First-principles data

WTiS₂Se₂ [P6̄m2], +2.4% biaxial strain in the (0001) plane by rev-vdW-DF2 → average volume per atom 20 Å³ per atom
In₂Ga₂GeO₈ [C2/m], -1% biaxial strain in the (001) plane by HSE06@PBE → computed VBM–CBM gap 3.4 eV
Nb₃Zn₂ [I4/mmm] by PET-MAD-S 1.6 (machine-learned potential) (remark: without LO-TO splitting) → highest Γ-point phonon frequency 215 cm⁻¹
zinc indium selenide (ZnIn₂Se₄) [P4̄2m] by DFT-HSE06 → average volume per atom 28 Å³ per atom [expt.: ZnIn2Se4 (I-4): volume = 26.60 Å³/atom (diffraction)]
Pd₃TaTeSe₇ [Pm], +1.2% uniaxial strain along [001] by r²SCAN+SOC → electronic density of states near the Fermi level (within about 0.4 eV) 0.370 states/eV per atom
Sb₄GaN₄As [I4̄m2], on the lattice of In4GaN4As by DFT-PBEsol → reflectance R at λ = 589 nm 47.87 %, refractive index at 589 nm 2.711, extinction coefficient at 589 nm 2.651, refractive index at 193 nm 1.739, extinction coefficient at 193 nm 2.035
Ca₂TeF₂ [P3̄m1] by SevenNet-l3i5 (machine-learned potential) → formation energy from the elements -2.9 eV atom⁻¹
Cu₄AlGaO₇ [P6₃/mmc] by SevenNet-0 (machine-learned potential) → formation energy from the elements -1.2 eV atom⁻¹
Al₂Ti₂O₇ [C2/c] by revTPSS (remark: doubtful) → hole effective mass (harmonic mean over directions) 2.700 m_e
orthorhombic perovskite potassium niobate, at 10 GPa by vdW-DF2 → average electron effective mass 0.45 m_e
Pd₂P [Cmc2₁] by HSEsol → computed VBM–CBM gap 0.0 eV
AgCu₄NiSn₂ [Pm] by BLYP → computed VBM–CBM gap 0.0 eV
SrAu₂SnSe₄ [I222] by DFT (LDA) → computed VBM–CBM gap 0.8 eV
Ca₅S₄Se [C2/m] by DFT-PBEsol → formation energy from the elements -2.2 eV atom⁻¹
Cd₄HgS₂Te₃ [Cm] by DFT-r2SCAN → average volume per atom 31 Å³ per atom
Mg₂RhCuO₆ [R3], +1% uniaxial strain along [11-20] by DFT-r2SCAN → computed VBM–CBM gap 0.0 eV